Calculated properties

Q: What does r2SCAN+U+rVV10 with independent particles and G0W0's gap, where absorption reaches 1 per μm give for CdCl2-type nickelous chloride (on the r2SCAN+U+rVV10 structure) (remark: by direct transitions alone, 0.27 eV above the indirect gap)?
A: The calculated optical gap is 4.64 eV.
Measurements on it find a band gap of 4.7 eV (single crystal, 100 K, photoconductivity).

Q: What does BLYP give for H4Mg10O18Si3 in Pnn2?
A: The bulk modulus is 131 GPa.
Experimentally, H4Mg10O18Si3 (superhydrous phase B, Pnnm) has a bulk modulus of 132.2 GPa (300 K, Birch-Murnaghan fit, pressure derivative fixed at 5.8, in situ X-ray diffraction).

Task: estimate the HSE06+D3 result for ZnAl2O4 spinel in Fd-3m.
Answer: bulk modulus 221 GPa
Experiment gives ZnAl2O4 (Fd-3m) a bulk modulus of 202 GPa (normal spinel, powder).

Task: estimate the PBE0 result for rock salt magnesium monosulfide in Fm-3m (remark: of the electrons alone, at long wavelengths).
Answer: refractive index 2.21 and birefringence 0.000
When MgS (Fm-3m) is measured, the refractive index is 2.268 (at 589 nm, 298 K).

Q: What does r2SCAN+D4 give for Cr2AlC MAX phase in P63/mmc?
A: The formation energy is -0.15 eV per atom.

Task: estimate the revTPSS result for hexagonal cadmium monosulfide.
Answer: bulk modulus 55 GPa
As measured, it has a bulk modulus of 59 GPa.

Task: estimate the HSE06 with spin-orbit coupling result for vacancy-ordered double perovskite Cs2SnBr6 in Fm-3m (on the r2SCAN+rVV10 structure).
Answer: calculated band gap 2.25 eV

Task: estimate the LC-ωPBE result for spinel tritin tetranitride (on the r2SCAN structure).
Answer: calculated least direct gap 6.89 eV
Measurements on it find a band gap of 1.55 eV (γ, spinel).

Task: estimate the PBE0 result for L21 AlNbNi2.
Answer: lattice constant a 5.937 Å
Experiment gives AlNbNi2 (Fm-3m) a = 5.97 Å.

Q: What does rVV10 give for α-BIBO?
A: The elastic constant C33 is 121 GPa, the elastic constant C44 is 18.1 GPa and the elastic constant C66 is 69.3 GPa.

Q: What does PBE+D3 give for cerium tetraboride in P4/mbm?
A: The spin moment of Ce is 0.00 μB.

Task: estimate the r2SCAN, at 300 K with vibrations result for fluorite-type plumbous fluoride.
Answer: volume 17.8 Å³ per atom
Measurements on it find a volume of 18.02 Å³/atom (diffraction).

Task: estimate the optB86b-vdW result for ZrI3 in Pmmn.
Answer: formation energy -0.96 eV per atom
When ZrI3 (phase not stated) is measured, the formation enthalpy is -397.48 kJ/mol (298 K).

Q: What does AM05 give for RbSb in P212121?
A: The calculated band gap is 0.59 eV.
Measurements on it find a band gap of 0.88 eV.

Task: estimate the PBE0 result for alpha-magnesium dihydride in P42/mnm.
Answer: lattice constant a 4.487 Å and lattice constant c 2.999 Å
When MgH2 (P42/mnm) is measured, a = 4.501, c = 3.01 Å (α, rutile).

Q: What does BLYP give for spinel cadmium selenochromite (remark: of the electrons alone, at long wavelengths)?
A: The refractive index is 3.54 and the birefringence is 0.000.
Measurements on CdCr2Se4 (Fd-3m) find a refractive index of 3.02 (spinel, 298 K).

Task: estimate the DFT-LDA result for tetragonal barium dicarbide in I4/mmm.
Answer: volume 21.5 Å³ per atom

Task: estimate the PBE+D3 result for C15 Mo2Zr.
Answer: formation energy -0.12 eV per atom
In the lab, it shows a formation enthalpy of -17.4 kJ/mol (powder, high-temperature direct synthesis calorimetry).

Task: estimate the HSE result for szomolnokite (FeSO4·H2O).
Answer: volume 10.4 Å³ per atom
Experimentally, it has a volume of 10.12 Å³/atom (diffraction).

Q: What does revPBE+D3 give for wolframite-type manganese(II) molybdate (remark: D3 may have made this false)?
A: The calculated least direct gap is 0.85 eV.

Task: estimate the LAK result for rock salt calcium monoselenide.
Answer: elastic constant C33 115 GPa, elastic constant C44 31.0 GPa and elastic constant C66 31.0 GPa

Task: estimate the AM05 result for 1T-CrTe2 in P-3m1.
Answer: lattice constant a 3.744 Å and lattice constant c 6.042 Å
In experiments on it, a = 3.788, c = 6.103 Å (powder X-ray diffraction).

Task: estimate the BEEF-vdW result for D022 Pd3Ta in I4/mmm.
Answer: lattice constant a 3.947 Å and lattice constant c 8.111 Å
As measured, it has a = 3.89 Å (TiAl3 type (DO22)).

Task: estimate the r²SCAN result for Re4Si7 in Cm.
Answer: lattice constant a 23.144 Å, lattice constant c 8.282 Å and cell angle β 92.84 degrees

Task: estimate the revPBE result for zircon-type scandium(III) phosphate (remark: the highest of several in any direction).
Answer: LO phonon at Γ 1136 cm⁻¹

Task: estimate the DFT-LDA result for Zn2GeO4 in R-3.
Answer: volume 12.8 Å³ per atom
Experiment gives it a volume of 13.41 Å³/atom (diffraction).

Task: estimate the G0W0@r2SCAN result for cubic spinel cadmium dichromium tetraoxide (on the r2SCAN+U structure) (remark: by VASP).
Answer: calculated band gap 3.04 eV

Task: estimate the GGA-PBEsol result for EuKPSe4 in P21/m.
Answer: volume 28.1 Å³ per atom
Experiment gives EuKPSe4 (P21/m) a volume of 29.30 Å³/atom (173 K, diffraction).

Task: estimate the RPBE result for calcite CaCO3 in R-3c.
Answer: calculated band gap 5.11 eV

Task: estimate the r²SCAN result for rutile titanium(IV) oxide in P42/mnm.
Answer: elastic constant C33 517 GPa, elastic constant C44 128 GPa and elastic constant C66 237 GPa
In experiments on it, the C33 is 484 GPa (single crystal, 300 K), the C44 is 125 GPa (rutile, single crystal, 293 K) and the C66 is 194.8 GPa (rutile, single crystal, 298 K, adiabatic).

Q: What does rev-vdW-DF2 give for orthorhombic O3TiY?
A: The volume is 11.5 Å³ per atom.
Experimentally, O3TiY (Pnma) has a volume of 11.55 Å³/atom (293 K, diffraction).

Q: What does GGA-PBE give for wurtzite zinc monosulfide?
A: The volume is 20.2 Å³ per atom.
As measured, it has a volume of 19.81 Å³/atom (diffraction).